Calculated properties

* Ge4Se9 (space group Pca21): r2SCAN+D4 volume 29.7 Å³/atom [experimental value: volume 28.94 Å³/atom (291 K, diffraction)]